Simulation summary

formula	symmetry	system	functional	remark	result	experiment
intermetallic La2NiIn5Ga5	I-4m2	-0.8% equibiaxial strain in (001)	WC	-	calculated band gap Eg 0.00 eV	-
GeS2Sr	Pmc2_1	-	r2SCAN+rVV10	doubtful: it includes the strain energy of another functional's geometry	ΔEf -1.43 eV atom⁻¹	-
Be2ClInN2	P-6m2	-	SevenNet-l3i5+D3(BJ) (machine-learned potential)	-	ΔEf -0.50 eV atom⁻¹	-
GdRh3B (gadolinium rhodium boride)	Pm-3m	ε_[001] = -1.2%, uniaxial	PBEsol	-	magnetic moment 1.40 μB/atom	unstrained GdRh3B (cubic perovskite, Pm-3m): saturation moment per atom = 1.384 μB (powder, in a saturating field, SQUID magnetometry)
SrAl2ZrO6	I-42m	-	PBEsol	-	CBM effective mass 1.33 m₀	-
Hf6S10TeSe	-	sheet, +2% biaxial strain in its plane	PBE	-	mean distance to the closest neighbouring atom 2.586 angstrom; out-of-plane distance between the outermost atoms 3.337 angstrom; shortest Te–neighbor distance in the first coordination shell 2.918 angstrom; distance from tellurium to the furthest atom in its first coordination sphere 2.932 angstrom	-
C2MoSi	P-4m2	+1% equibiaxial strain in (001)	WC	-	N(E) within ~0.2 eV of EF 0.664 states/eV per atom; mean carrier speed at the Fermi energy 3.951 10⁵ m/s	-
indium(II) selenide	-	two-dimensional crystal	HSE06	-	EA 4.23 eV	-
intermetallic Ru4CuAl5	P-6m2	-	PBEsol	-	mean atomic volume 13.7 Å³ per atom	-
Pt4TiSi3 (platinum titanium silicide)	Pm	-	WC	-	mean atomic volume 15.5 Å³ per atom	-
GeS2	P6222	-	SevenNet-l3i5 (machine-learned potential)	-	mean atomic volume 30.6 Å³ per atom	GeS2 (I-42d): volume = 22.88 Å³/atom (diffraction)
BGaP2	P3m1	ε_[0001] = +2%, uniaxial	revPBE	-	mean atomic volume 16.8 Å³ per atom	-